LaAsP₄ (P2₁/m, no. 11) by BSE on r²SCAN => phosphorus K-edge XANES linear dichroic signal 0.26 Mb, energy of the first P K-edge peak below the conduction band minimum (BSE) -1.0 eV
LaNi₂Sn₂ (I4/mmm, no. 139) by r2SCAN => ρ_calc 7.88 g/cm³, energy above the convex hull of competing phases 49 meV/atom, cohesive energy E_c 4.48 eV/atom, electronic density of states at the Fermi level N(E_F) 0.75 per eV per atom
Ge(CO₃)₂ (Pa3̄, no. 205) by r2SCAN => net magnetization 0.00 μ_B/atom
FeTa₃S₆ (P6₃22, no. 182) by r²SCAN+rVV10 => ρ_calc 7.53 g/cm³, energy above the convex hull of competing phases -13 meV/atom, cohesive energy E_c 6.02 eV/atom, electronic density of states at the Fermi level N(E_F) 0.34 per eV per atom
Rb₂NaTmCl₆ (Fm3̄m, no. 225) by r²SCAN+rVV10 => atomic volume 28.6 Å³/atom [measured: Rb2NaTmCl6 (P4/nbm): volume 29.38 Å³/atom (diffraction)]
Li₂WS₄ (P4̄2m, no. 111) by vdW-DF-cx => atomic volume 27.0 Å³/atom
Ba₃Sn₂ (P4/mbm, no. 127) by r²SCAN+rVV10, with independent particles => film extinction coefficient at 365 nm 1.87, refractive index n of the film at 365 nm 2.11
Zr₄AsTe₅ (C2/m, no. 12) by r²SCAN+rVV10 => atomic volume 27.3 Å³/atom
rock-salt zirconium nitride by r2SCAN => relative spread of the superconducting gap over the Fermi surface (r2SCAN, with any SOC correction) 46 %, intrinsic London penetration depth from r²SCAN, with any correction for spin-orbit coupling 30 nm, r2SCAN superconducting coherence length in the clean limit, including any spin-orbit correction 56 nm, r2SCAN λ⟨ω²⟩ with spin-orbit correction where applied 1221 meV², ω_log (r2SCAN, with any SOC correction) 29.4 meV, J_d (clean limit) 200.2 MA/cm²
ZnZrCl₆ (P3̄1c, no. 163) by DD-RSH-CAM with spin-orbit coupling => computed minimum direct energy gap less the fundamental gap with the dielectric-dependent range-separated hybrid DD-RSH-CAM 0.00 eV
Zr₄C₂O (C2/m, no. 12) by r²SCAN, with independent particles => film extinction coefficient at 193 nm 1.85, refractive index n of the film at 193 nm 1.89, absorber thickness for OD = 3 at λ = 193 nm 57 nm
Bi₄SiTe₇ (P3̄m1, no. 164) by r²SCAN+D4 => net magnetization 0.00 μ_B/atom